Calculated properties

Ni2Ge (dinickel germanide) [P6_3/mmc, no. 194], (11-20) in-plane biaxial strain of +1%, no out-of-plane cell relaxation
functional: DFT-r2SCAN
lowest optical-branch frequency at the BZ center (negative for an imaginary mode): 92.96 cm^-1

Cu2HgS2Se2Sn [Fmm2, no. 42]
functional: DFT-PBEsol
lowest optical-branch frequency at the BZ center (negative for an imaginary mode): 37.27 cm^-1
mean phonon thermal conductivity κph at a temperature of 300 K: 2.155 W/m-K
direction-averaged lattice contribution to the thermal conductivity at 300 K with every element isotopically pure: 2.167 W/m-K

AsB2P [P-4m2, no. 115], at a pressure of 16 GPa
functional: DFT-r2SCAN
lowest optical-branch frequency at the BZ center (negative for an imaginary mode): 259.2 cm^-1
mean phonon thermal conductivity κph at a temperature of 300 K: 612.6 W/m-K
κ_lat ⊥ c at 300 K: 660.0 W/m-K
κph ∥ c at 300 K: 517.8 W/m-K
direction-averaged lattice contribution to the thermal conductivity at 300 K with every element isotopically pure: 677.4 W/m-K

hafnium platinum silicide HfPtSi [Imm2, no. 44]
functional: PET-OMAD-S (machine-learned potential)
lowest optical-branch frequency at the BZ center (negative for an imaginary mode): 93.84 cm^-1

francium lithium sulfide FrLi3S2 [P-3m1, no. 164], ε_biax = -1% in the (10-10) plane
functional: DFT-PBEsol
lowest optical-branch frequency at the BZ center (negative for an imaginary mode): -70.08 cm^-1
average electronic part of the relative permittivity: 3.107
static refractive index n(0) averaged over directions: 1.763

Nb3IrNi2 [P4/mmm], on the lattice of Nb3IrPt2
functional: DFT-PBEsol
lowest optical-branch frequency at the BZ center (negative for an imaginary mode): 67.60 cm^-1

SbSe2S3F [P1]
functional: PET-MAD-S 1.6+D3(BJ) (machine-learned potential)
lowest optical-branch frequency at the BZ center (negative for an imaginary mode): 32.84 cm^-1

AgInSe2 (silver indium selenide) [R-3m, no. 166], +1.5% [1-100] uniaxial strain, lateral dimensions fixed
functional: DFT-PBEsol
lowest optical-branch frequency at the BZ center (negative for an imaginary mode): 40.15 cm^-1

Y3CoAl3Sn2 intermetallic [P-62m, no. 189]
functional: DFT-PBEsol
lowest optical-branch frequency at the BZ center (negative for an imaginary mode): 107.8 cm^-1
300 K lattice-scattering resistivity in the basal plane: 29.39 μΩ-cm
phonon-induced electrical resistivity in the c direction at 300 K: 30.19 μΩ-cm
electron-phonon coupling parameter: 0.201
conduction-electron mean free path at 300 K: 10.13 nm

InB2AlN4 [I-4]
functional: DFT-HSE06
lowest optical-branch frequency at the BZ center (negative for an imaginary mode): 260.2 cm^-1

V4Co4SiGe3 [P-43m], at 16 GPa
functional: SevenNet-0 (machine-learned potential)
lowest optical-branch frequency at the BZ center (negative for an imaginary mode): 123.0 cm^-1

In2Te5 [I4/m], -3% biaxial strain in the (001) plane
functional: DFT-PBEsol
lowest optical-branch frequency at the BZ center (negative for an imaginary mode): 36.45 cm^-1

strontium silver tin phosphide Sr3Ag2Sn2P4 [P-3m1, no. 164], at the lattice parameters of Sr3Ag2Zn2P4
functional: PET-OMat-S (machine-learned potential)
lowest optical-branch frequency at the BZ center (negative for an imaginary mode): 36.64 cm^-1

spinel zinc gallate
functional: DFT-PBEsol
lowest optical-branch frequency at the BZ center (negative for an imaginary mode): 127.4 cm^-1
mean phonon thermal conductivity κph at a temperature of 300 K: 22.68 W/m-K
direction-averaged lattice contribution to the thermal conductivity at 300 K with every element isotopically pure: 23.03 W/m-K
experimental value: thermal conductivity = 22.13 W/(m K) (spinel, single crystal, 298 K)

strontium cobalt oxide Sr3CoO6 [C2/m, no. 12]
functional: DFT-PBEsol
lowest optical-branch frequency at the BZ center (negative for an imaginary mode): 61.40 cm^-1

Rh2CuAl intermetallic [P4/mmm, no. 123]
functional: HISS
lowest optical-branch frequency at the BZ center (negative for an imaginary mode): 106.0 cm^-1

CuAu2In intermetallic [P4/mmm, no. 123]
functional: DFT-PBEsol
lowest optical-branch frequency at the BZ center (negative for an imaginary mode): 50.19 cm^-1
300 K lattice-scattering resistivity in the basal plane: 10.51 μΩ-cm
phonon-induced electrical resistivity in the c direction at 300 K: 10.04 μΩ-cm
electron-phonon coupling parameter: 0.559
conduction-electron mean free path at 300 K: 9.033 nm

hexagonal cadmium telluride, at a pressure of 4 GPa
functional: PET-OMAD-S (machine-learned potential)
lowest optical-branch frequency at the BZ center (negative for an imaginary mode): 15.77 cm^-1
mean phonon thermal conductivity κph at a temperature of 300 K: 1.728 W/m-K
κ_lat ⊥ c at 300 K: 1.588 W/m-K
κph ∥ c at 300 K: 2.008 W/m-K
direction-averaged lattice contribution to the thermal conductivity at 300 K with every element isotopically pure: 1.738 W/m-K
experimental value: CdTe (F-43m) at ambient pressure: thermal conductivity = 7.5 W/(m K) (300 K); CdTe (sphalerite, F-43m) at ambient pressure: thermal conductivity = 5.85 W/(m K) (300 K)

Sc4AsP2Te [Cmmm]
functional: DFT-r2SCAN
lowest optical-branch frequency at the BZ center (negative for an imaginary mode): 108.6 cm^-1

Lu2MnCo2 intermetallic [Immm, no. 71]
functional: DFT-PBEsol
lowest optical-branch frequency at the BZ center (negative for an imaginary mode): 104.6 cm^-1

AsCa2ClS2Sr2 [Imm2, no. 44]
functional: DFT-r2SCAN
lowest optical-branch frequency at the BZ center (negative for an imaginary mode): 85.77 cm^-1
average electronic part of the relative permittivity: 5.031
static refractive index n(0) averaged over directions: 2.243

silver copper antimonide AgCuSb [F-43m, no. 216]
functional: DFT-r2SCAN
lowest optical-branch frequency at the BZ center (negative for an imaginary mode): 108.3 cm^-1

Ti3Mo5 intermetallic [P4mm, no. 99]
functional: PET-MAD-S 1.6 (machine-learned potential)
lowest optical-branch frequency at the BZ center (negative for an imaginary mode): 65.73 cm^-1

Pb3SeTe2 [Immm, no. 71]
functional: DFT-PBEsol
lowest optical-branch frequency at the BZ center (negative for an imaginary mode): -29.93 cm^-1

Sc2IrNi3 intermetallic [R-3m, no. 166]
functional: SevenNet-0 (machine-learned potential)
lowest optical-branch frequency at the BZ center (negative for an imaginary mode): 42.85 cm^-1

orthorhombic magnesium silicon nitride [Pna2_1, no. 33], (100) in-plane biaxial strain of +2.25%, no out-of-plane cell relaxation
functional: DFT-PBEsol
lowest optical-branch frequency at the BZ center (negative for an imaginary mode): 209.3 cm^-1
average electronic part of the relative permittivity: 4.507
static refractive index n(0) averaged over directions: 2.123

PdNi2Ga intermetallic [P4/mmm, no. 123], ε_biax = -1.6% in the (110) plane
functional: DFT-PBEsol
lowest optical-branch frequency at the BZ center (negative for an imaginary mode): 134.6 cm^-1

La2NiZn intermetallic [Amm2, no. 38], at a pressure of 4.5 GPa
functional: DFT-PBEsol
lowest optical-branch frequency at the BZ center (negative for an imaginary mode): 60.70 cm^-1

MgRuCuSn intermetallic [F-43m, no. 216]
functional: HSE03
lowest optical-branch frequency at the BZ center (negative for an imaginary mode): 116.4 cm^-1

VSe2 [R3m]
functional: r2SCAN+D3(BJ)
lowest optical-branch frequency at the BZ center (negative for an imaginary mode): 129.5 cm^-1

beryllium cadmium zinc sulfide BeCdZn2S4 [I-42m, no. 121]
functional: DFT-PBEsol
lowest optical-branch frequency at the BZ center (negative for an imaginary mode): 78.78 cm^-1
average electronic part of the relative permittivity: 6.031
static refractive index n(0) averaged over directions: 2.456
birefringence (ne − no): -0.054

SrSn5 intermetallic [P6/mmm, no. 191], at the lattice parameters of SrIn5
functional: DFT-PBEsol
lowest optical-branch frequency at the BZ center (negative for an imaginary mode): 15.77 cm^-1